First-principles data

compound  space group  system  theory  remark  result  experimental value
Pt2AlCu9  No. 123  -  MACE-MPA-0 (machine-learned potential)  -  lowest q = 0 optical phonon frequency ν_opt (minus sign if imaginary) 69.92 1/cm  -
FeNi3  No. 139  -  PBE  -  calculated density 8.668 g/cc; average nearest-neighbour interatomic distance 2.504 Å; lattice constant a 3.541 Å; c-axis lattice parameter 7.085 Å; mean bond length between the Fe site and its 12 nearest neighbours 2.504 Å  -
YRu3Si2  No. 191  biaxially strained by -3% in the (0001) plane, cell otherwise fixed  PBEsol  doubtful: the k-mesh, or the interpolation on it, may be too coarse  D(E) averaged from about 0.2 eV below to about 0.2 eV above EF 0.878 states/eV per atom  -
AuCo4Al5  Cm  -  SCAN  -  D(E) averaged from about 0.2 eV below to about 0.2 eV above EF 0.442 states/eV per atom; spin polarization P close to the Fermi level -22.16 %; max. atomic spin moment ms 1.418 μB  -
In  No. 221  -  optB88-vdW  -  cell volume per atom 30.0 A^3/atom  In (I4/mmm): volume = 25.49 Å³/atom (diffraction)
B1 RbI  -  at a pressure of 3 GPa  r²SCAN  doubtful  effective mass of electrons 0.32 m_0  RbI (Fm-3m) at ambient pressure: electron mass = 0.72 m_e (polaron mass, low temperature, cyclotron resonance)
Ti3Al  P63/mmc  -  r²SCAN  -  calculated energy gap 0.00 eV  band gap = 0 eV (metallic, no gap)
HfTi3O8  Pm  -1% biaxial strain in the (001) plane  GFN1-xTB (tight binding)  doubtful: it relaxed to a cell whose proportions differ from the given one's by over 8%  effective mass of electrons 2.81 m_0  -
Al3PAsSb  No. 156  -  B3PW91  -  calculated energy gap 1.56 eV  -
PbS  No. 63  -  rev-vdW-DF2  -  calculated energy gap 1.05 eV  PbS (Fm-3m): band gap = 0.41 eV (bulk)
Mg2TiGeO6  No. 146  -  PBEsol  -  directionally averaged hole effective mass (harmonic mean) 1.596 m_0  -
GeC  No. 194  at a pressure of 1.5 GPa  LDA  -  cell volume per atom 14.9 A^3/atom  -
NbRuAgAl  No. 216  -  PBE  -  cell volume per atom 16.0 A^3/atom  -
Al3Ga3P2As4  No. 8  -  HSE06  -  calculated energy gap 2.01 eV  -
BaZnF4  Cmc21  +0.5% uniaxial strain along [100]  r²SCAN  -  lattice constant a 4.234 Å; unit-cell parameter b 14.48 Å; c-axis lattice parameter 5.801 Å; calculated density 5.205 g/cc; average nearest-neighbour interatomic distance 2.108 Å; min. Ba–1NN distance 2.641 Å  BaZnF4 (Cmc21): a = 4.191, b = 14.528, c = 5.837 Å (100 K, diffraction, on the paper's own axes)
Sc3In2BN6  P3m1  -  PBEsol  -  formation energy -0.71 eV/atom  -
AuIn2  No. 139  cell parameters taken from CuIn2  PBE  -  D(E) averaged from about 0.2 eV below to about 0.2 eV above EF 0.381 states/eV per atom; ⟨vF⟩ 12.04 10⁵ m/s  -
cubic perovskite CsPbCl3  -  -  r²SCAN  doubtful: it includes the strain energy of another functional's geometry  formation energy -1.77 eV/atom  -
bcc Cr  -  at a pressure of 9 GPa  PBEsol  -  cell volume per atom 10.8 A^3/atom  Cr (Im-3m) at ambient pressure: volume = 11.99 Å³/atom (diffraction)
ZrNbO4  No. 18  -  PBEsol  doubtful: a missing or small moment may come from starting with too little spin, or none  D(E) averaged from about 0.4 eV below to about 0.4 eV above EF 0.482 states/eV per atom  -
WMo3N4  No. 164  (0001)-plane biaxial strain: -2%  PBE  -  cell volume per atom 9.8 A^3/atom  -
cubic Ti2C  -  -  PBE  -  D(E) averaged from about 0.4 eV below to about 0.4 eV above EF 0.525 states/eV per atom  -
Sn2AuIn  No. 225  -  PBE  -  calculated density 9.161 g/cc; average nearest-neighbour interatomic distance 3.186 Å; lattice constant a 7.357 Å; mean bond length between the Sn site and its 8 nearest neighbours 3.186 Å  -
CdAl  No. 221  -  PET-MAD-S 1.6 (machine-learned potential)  -  cell volume per atom 19.6 A^3/atom  -
Cd2AsCl  No. 156  (0001)-plane biaxial strain: -2.4%  PET-OMAD-S+D3(BJ) (machine-learned potential)  -  cell volume per atom 27.0 A^3/atom  -
Li2NiH4  No. 139  -  LDA  -  cell volume per atom 7.7 A^3/atom  -
Mg2SnSiO6  R3  +1.5% uniaxial strain along [0001]  HSE06@PBE  -  calculated energy gap 5.32 eV  -
TaRu3  No. 221  -  PBE  without LO-TO splitting  top zone-centre optical mode 197 1/cm  -
Li2AuBi  F-43m  -  PBE  -  cell volume per atom 19.6 A^3/atom  volume = 18.38 Å³/atom (diffraction)
VNbS4  No. 65  biaxially strained by +3% in the (001) plane, cell otherwise fixed  PBE  -  net magnetic moment μ 0.24 μB per atom  -
Cr4Mn3AgO12  No. 204  -  PBE+U  -  max. atomic spin moment ms 3.950 μB  -
SnO  -  isolated sheet, +0.75% in-plane uniaxial strain perpendicular to the shortest lattice vector  PBE  -  ΔE vs. the undeformed cell -0.005 meV/atom; uniaxial stress as force per unit width (positive for tension) -0.015 N/m  -